First-principles data

With r2SCAN, we obtain for PbSbTe$_2$ (space group R$\bar{3}$m) a mean atomic volume of 33 Å³ per atom.
Calculations on Ba2O(CN2) (space group R-3m) with HSE06+D3 yield a mean atomic volume of 20 Å³ per atom.
With r2SCAN, we obtain for SrMn$_2$N$_2$ (space group I4/mmm) a mean atomic volume of 13 Å³ per atom.
Calculations on KBrF4 (space group I4/mcm) with HSE06 yield a mean atomic volume of 18 Å³ per atom. Measurements on it find a volume of 17.63 Å³/atom (diffraction).
Calculations on Pa$_2$Ru$_3$Ga (space group P6$_3$/mmc) with r2SCAN yield a mean atomic volume of 18 Å³ per atom.
Calculations on beta-Li2SO4 (space group P21/c) with r2SCAN yield a mean atomic volume of 12 Å³ per atom. When it is measured, the volume is 11.70 Å³/atom (diffraction).
Calculations on CsNa$_2$CuO$_2$ (space group I4/mmm) with r2SCAN+rVV10 yield a mean atomic volume of 17 Å³ per atom.
Calculations on dilithium peroxide (space group P$\bar{6}$m2) with r2SCAN yield a mean atomic volume of 8 Å³ per atom. Experimentally, Li2O2 (P63/mmc) has a volume of 8.47 Å³/atom (diffraction).
With r2SCAN, we obtain for BaGe3 (space group I4/mmm) a mean atomic volume of 25 Å³ per atom.
With r2SCAN, we obtain for NaPtH (space group P4/mmm) a mean atomic volume of 13 Å³ per atom.
With r2SCAN+rVV10, we obtain for YZn6Ga2 (space group P4/mmm) a mean atomic volume of 16 Å³ per atom.
Calculations on TlPbO$_3$ (space group R3c) with r2SCAN yield a mean atomic volume of 15 Å³ per atom.
Calculations on Mg$_3$H$_4$F$_2$ (space group C2/m) with HSE06 yield a mean atomic volume of 15 Å³ per atom.
With vdW-DF-cx, we obtain for YTe$_2$ (space group P4/nmm) a mean atomic volume of 28 Å³ per atom.
Calculations on germanium(II) chloride (space group P2$_1$/c) with optB86b-vdW yield a mean atomic volume of 27 Å³ per atom.
With r2SCAN+rVV10, we obtain for K2Na2BeP2 (space group R-3m) a mean atomic volume of 28 Å³ per atom.
With r2SCAN, we obtain for Na2CuAlAs2 (space group Ibam) a mean atomic volume of 19 Å³ per atom.
With r2SCAN+rVV10, we obtain for CsInS$_2$ (space group C2/c) a mean atomic volume of 31 Å³ per atom.
With r2SCAN, we obtain for CsAc$_2$CuTeSe$_3$ (space group Cmcm) a mean atomic volume of 35 Å³ per atom.
Calculations on SrTc$_2$P$_2$ (space group I4/mmm) with PBEsol yield a mean atomic volume of 18 Å³ per atom.
Calculations on SrAcTl2 (space group Fm-3m) with PBE yield a mean atomic volume of 35 Å³ per atom.
Calculations on WB$_2$Se$_2$S$_2$ (space group P$\bar{6}$m2) with rev-vdW-DF2 yield a mean atomic volume of 17 Å³ per atom.
Calculations on lithium magnesium nitride (space group P4/nmm) with rev-vdW-DF2 yield a mean atomic volume of 12 Å³ per atom.
With PBEsol, we obtain for BiSbTe2 (space group P3m1) a mean atomic volume of 32 Å³ per atom.
With r2SCAN, we obtain for K$_3$BaHTe$_2$ (space group I4mm) a mean atomic volume of 35 Å³ per atom.
With r2SCAN+rVV10, we obtain for KSrP (space group P6$_3$/mmc) a mean atomic volume of 28 Å³ per atom.
Calculations on FrUTaO$_6$ (space group P2/c) (treated as non-magnetic) with r2SCAN yield a mean atomic volume of 18 Å³ per atom.
With r2SCAN+rVV10, we obtain for tantalum disilicide (space group Cmcm) a mean atomic volume of 15 Å³ per atom. When TaSi2 (P6422) is measured, the volume is 14.47 Å³/atom (diffraction).
With PBE0, we obtain for KBr$_2$Cl (space group P2/m) a mean atomic volume of 38 Å³ per atom.
Calculations on SrGeH (space group Cmcm) with r2SCAN yield a mean atomic volume of 21 Å³ per atom.
Calculations on La(CN$_2$)Cl (space group P2$_1$/m) with r2SCAN yield a mean atomic volume of 16 Å³ per atom. In experiments on it, the volume is 15.92 Å³/atom (diffraction).
With r2SCAN, we obtain for BaAl2Si2 (space group I4/mmm) a mean atomic volume of 23 Å³ per atom. Experiment gives BaAl2Si2 (Pnma) a volume of 23.12 Å³/atom (10 K, diffraction).